According to HSE06, orthorhombic InGaB2Sb4 (Amm2) has a volume of 24.3 Å³ per atom.

At the PBEsol level, AgCu2AsTe4 (I-42m) (+0.8% biaxial strain in the (001) plane) shows a volume of 27.4 Å³ per atom.

At the HISS level, monoclinic Cu2HgSnSe3Te (Cm) shows a volume of 25.9 Å³ per atom.

According to N12, tetragonal barium gallium telluride BaGa2Te4 (P4/nbm) has a volume of 34.7 Å³ per atom.

According to PBEsol, SrTiO3 (P21/m) (+1.5% uniaxial strain along [001]) has a volume of 16.2 Å³ per atom. In experiments on unstrained SrTiO3 (Pm-3m), the volume is 11.85 Å³/atom (diffraction).

According to PET-OMAD-S (machine-learned potential), hexagonal La2Pd2GeAs (P-6m2) (under 4 GPa) has a volume of 21.0 Å³ per atom.

At the r²SCAN+D3(BJ) level, 1T-HfS2 (P-3m1) (-1.5% uniaxial strain along [11-20]) shows a volume of 22.0 Å³ per atom.

According to HSE12, orthorhombic strontium copper oxide Sr2CuO3 (Immm) (under biaxial strain of +1.2% in the (001) plane) has a volume of 14.6 Å³ per atom. In the lab, unstrained Sr2CuO3 (Immm) shows a volume of 14.54 Å³/atom (diffraction).